First-principles data

Compound & Space group & Case & Theory & Remark & Result & experiment \\
\hline
Ga2S3 & P-3m1 & no spin & r2SCAN+rVV10 & - & ρ$_{calc}$ 3.86 g/cm^3; cohesive energy of the solid 3.81 eV atom⁻¹ & Ga2S3 (Cc): cohesive energy 3.92 eV per atom (heats of formation); Ga2S3 (α, monoclinic, Cc): density 3.74 g/cm³ \\
Ga$_3$Pt$_5$ (411) surface & Pmma, no. 51 & - & r2SCAN meta-GGA & - & surface energy 1.33 J m-2 & - \\
Cd6Si2As5I5 & C2 & - & HSE06 hybrid DFT & - & calculated smallest valence-to-conduction band separation at the same k-point 1.83 eV; calculated electronic band gap E$_g$ with SOC included 1.68 eV & - \\
rhombohedral ferric sulfate & - & - & HSE06 hybrid DFT & - & calculated electronic band gap 3.79 eV & - \\
SnBa$_4$As$_4$ & P4$_2$/nmc, no. 137 & - & r2SCAN+rVV10 & - & average volume per atom 35.0 Å3/atom & - \\
Tc$_2$Mo$_2$Ti$_3$ & Cmcm, no. 63 & - & r2SCAN meta-GGA & - & net magnetic moment μ 0.00 Bohr magnetons per atom & - \\
Ti$_3$BN (130) surface & Cmcm, no. 63 & - & DFT (PBEsol) & - & work function 4.00 eV & - \\
BiKTe$_2$ & Fd$\bar{3}$m, no. 227 & - & r2SCAN+rVV10 & - & net magnetic moment μ 0.00 Bohr magnetons per atom & - \\
Zn$_3$Ni$_2$Si & Fd$\bar{3}$m, no. 227 & - & r2SCAN meta-GGA & - & modulus of rigidity (G) 69 GPa; Young's modulus (Y) 180 GPa & - \\
ordered Sn$_{0.5}$Si$_{0.5}$O$_2$ & Cc, no. 9 & - & r2SCAN meta-GGA & - & enthalpy of formation -2.24 eV atom⁻¹ & - \\
ErPdCu$_4$ & F$\bar{4}$3m & - & r2SCAN meta-GGA & 4f moments left out & net magnetic moment μ 0.00 Bohr magnetons per atom & - \\
Sc$_5$Sb$_2$Te$_2$ & Cmce, no. 64 & - & r2SCAN+rVV10 & - & modulus of rigidity (G) 38 GPa; Young's modulus (Y) 98 GPa & - \\
CuPt-ordered In$_{0.5}$Ga$_{0.5}$P & - & carriers: electrons & PBEsol, with HSE06's band energies & - & μ$_n$ from full matrix elements, maximum over axes 3400 cm²/Vs; μ$_n$ in the basal plane of a hexagonal, trigonal or tetragonal structure 3400 cm²/Vs; electron mobility along [001] (tetragonal) or [0001] (trigonal or hexagonal) 2300 cm²/Vs; electron mobility weighted by the density-of-states effective mass to the power 3/2 130 cm²/Vs; momentum relaxation time τ$_m$ of electrons 230 fs; absolute value of the Seebeck coefficient S at n = 10¹⁸ cm⁻³ (n-type, same model) 190 μV K⁻¹ & - \\
AuI & Cmcm & (131) surface & r2SCAN+rVV10 & - & surface energy 0.27 J m-2 & - \\
Pt$_2$Co & P$\bar{3}$m1, no. 164 & - & r2SCAN meta-GGA & - & enthalpy of formation -0.11 eV atom⁻¹ & - \\
NaLiSc2Te4 & P3m1 & - & HSE06 hybrid DFT & - & calculated smallest valence-to-conduction band separation at the same k-point 1.09 eV; calculated electronic band gap E$_g$ with SOC included 0.17 eV & - \\
calcium pyroarsenate & P$\bar{1}$, no. 2 & - & r2SCAN meta-GGA & - & ε$_{STH}$ − ε$_{VBM}$ 2.48 eV; E$_{ST}$(h⁺) 1.04 eV; O-centered hole polaron level depth 2.48 eV & - \\
Hg3Cd2Be5Te10 & Pna21 & - & r2SCAN+rVV10 & - & enthalpy of formation -0.37 eV atom⁻¹ & - \\
Ti3Si5Sb & Pmmn & - & r2SCAN meta-GGA & - & average surface energy γ$_{avg}$ of the Wulff particle 1.31 J m-2; fractional area of the dominant set of symmetry-equivalent faces on the Wulff polyhedron 34 %; equilibrium crystal shape (ECS) flatness 1.62; degree of elongation of the equilibrium particle shape 1.07; sphericity Ψ of the equilibrium particle shape 0.89; ΔE$_f$ (5 nm particle) -0.362 eV atom⁻¹ & - \\
Cs2ZrO3 & Cmcm & - & r2SCAN+rVV10 & - & modulus of rigidity (G) 11 GPa; Young's modulus (Y) 29 GPa & - \\
tungsten carbide & Pm$\bar{3}$m, no. 221 & - & r2SCAN meta-GGA & - & average volume per atom 12.4 Å3/atom & WC (P-6m2): volume 10.32 Å³/atom (diffraction) \\
NbCsTeO$_6$ & Imma, no. 74 & - & DFT (PBEsol) & - & modulus of rigidity (G) 86 GPa; Young's modulus (Y) 207 GPa & - \\
ReN2H & R3m & - & r2SCAN+rVV10 & - & ρ$_{calc}$ 10.20 g/cm^3; ΔE vs. competing phases -70 meV/atom; cohesive energy of the solid 5.24 eV atom⁻¹ & - \\
phenacite-type ZnLiAsO$_4$ & - & - & NEVPT2 & - & Co²⁺ ⁴T_1(F) absorption band energy 0.9 eV; Co²⁺ ⁴T_1(P) band position 2.51 eV & - \\
K3LaIrO6 & R-3c & - & r2SCAN meta-GGA & - & net magnetic moment μ 0.00 Bohr magnetons per atom & - \\
Sn$_2$Zn$_2$SbP$_3$ & C2, no. 5 & - & DD-RSH-CAM with spin-orbit coupling & - & calculated electronic band gap 0.98 eV & - \\
Al$_4$BeMgCuLi$_3$Se$_2$S$_8$ & P1, no. 1 & - & r2SCAN meta-GGA & - & average volume per atom 19.8 Å3/atom & - \\
TaHf$_4$C$_4$N & I4/m, no. 87 & - & r2SCAN meta-GGA & - & modulus of rigidity (G) 210 GPa; Young's modulus (Y) 500 GPa & - \\
Cs$_6$As$_2$Se$_7$ (111) surface & P$\bar{1}$, no. 2 & - & r2SCAN+rVV10 & about 0.8 eV more on a face of like energy & semilocal ionisation potential IP = E$_{vac}$ − E$_V$ 3.44 eV; semilocal EA 2.21 eV & - \\
cobalt(II) sulfide & R3m, no. 160 & - & r2SCAN meta-GGA & - & average volume per atom 13.2 Å3/atom & CoS (P63/mmc): volume 12.66 Å³/atom (diffraction) \\
SrRuSi & P4/nmm & (001) surface & r2SCAN meta-GGA & - & work function 2.62 eV & - \\
SbSiAs4Te3 & P-3 & - & r2SCAN meta-GGA & - & average volume per atom 32.7 Å3/atom & - \\